Computed values

| compound | space group | system | theory | remark | result | expt. |
|---|---|---|---|---|---|---|
| Pd2Se3 | R-3m | at 3 GPa | hybrid DFT (HSE06) | - | N(E) within ~0.2 eV of EF 0.421 states/eV per atom | - |
| Mo3Pt5 | P4/mmm | - | optB88-vdW | - | N(E) within ~0.2 eV of EF 0.791 states/eV per atom | - |
| Ti2W2Co2NiPt | Cmmm | - | LAK | - | N(E) within ~0.2 eV of EF 0.849 states/eV per atom | - |
| V3Mo2Cr4 | P-3m1 | +3% shear strain between [1-100] and [11-20] | EV93 | - | N(E) within ~0.2 eV of EF 0.567 states/eV per atom | - |
| Ta5VCr2 | I4/mmm | +4.5% biaxial (110) strain at constant perpendicular cell length | DFT (r2SCAN) | doubtful: the average over energy may be far from the value at the Fermi level itself, and can even change the other way | N(E) within ~0.2 eV of EF 1.331 states/eV per atom | - |
| ordered MnSn0.5Ge0.5 | I4mm | biaxially strained by +3% in the (001) plane | DFT (r2SCAN) | - | N(E) within ~0.2 eV of EF 0.809 states/eV per atom; mean magnitude of the group velocity on the Fermi surface 1.358 10⁵ m/s; energy difference ΔE with respect to the unstrained lattice 21.59 meV per atom; direction-averaged in-plane stress σip (positive for tension) 7.103 GPa | - |
| D019 Fe3Ga | P63/mmc | spins parallel | DFT (PBEsol) | - | N(E) within ~0.2 eV of EF 0.751 states/eV per atom; degree of spin polarisation around EF 10.89 %; maximum site-projected spin moment 2.150 μB | Fe3Ga (Fm-3m): ordered moment 1.7 μB (for Fe) |
| AuPTe2 | Pm | - | PBEsol+D3 | - | N(E) within ~0.2 eV of EF 0.356 states/eV per atom; mean magnitude of the group velocity on the Fermi surface 5.218 10⁵ m/s | - |
| I (iodine) | I4/mmm | at 4 GPa | DFT (r2SCAN) | - | N(E) within ~0.2 eV of EF 0.440 states/eV per atom; mean magnitude of the group velocity on the Fermi surface 13.59 10⁵ m/s | - |
| Ta2MoOs | Fm-3m | +4.5% biaxial strain in the (111) plane, other dimensions held | hybrid DFT (HSE06) | - | N(E) within ~0.2 eV of EF 0.130 states/eV per atom | - |
| C2CuN2Se2 | C2/m | at 0.5 GPa | SOGGA11 | doubtful | N(E) within ~0.2 eV of EF 0.420 states/eV per atom; maximum site-projected spin moment 0.000 μB | - |
| In4Bi | P-3m1 | +3.6% shear, axes [0001] and [11-20] | OFR2 | - | N(E) within ~0.2 eV of EF 0.423 states/eV per atom; energy difference ΔE with respect to the unstrained lattice 1.241 meV per atom; τ 0.376 GPa | - |